At the rVV10 level, Sb4S5 in P21, no. 4 (P = 2 GPa) (remark: without LO-TO splitting) shows a maximum zone-center phonon frequency (no LO-TO splitting) of 329 cm^-1. At the AM05 level, Ta2Mo in Cmcm, no. 63 shows a calculated band gap of 0.0 eV. At the DFT (PBEsol) level, SrNbNO2 in P4mm, no. 99 shows a min. optical phonon freq. at Γ (imag. as negative) of 129.9 cm^-1, a relative permittivity ε_r (electronic contribution, averaged over directions) of 5.744 and a static refractive index n(0) averaged over directions of 2.397. At the MGGAC level, Cd2Cl3Br in Pmm2 shows an effective mass of electrons of 0.40 m₀. According to r2SCAN meta-GGA, δ-TiCu in P4/mmm, no. 123 has a V/N of 14 Å³ per atom. Measurements on TiCu (P4/mmm) find a volume of 14.08 Å³/atom (diffraction). According to DFT (PBEsol), Ti2TaCu3 in P2/m, no. 10 has a ⟨d_NN⟩ (Cu site, 12-fold coordination) of 2.704 Å. According to r2SCAN0, MgGa2GeN4 in Pm, no. 6 has a calculated minimum direct band gap of 3.895 eV. According to r2SCAN+rVV10, Sc2Zn2AsSbO2 in P4mm, no. 99 has a V/N of 16 Å³ per atom.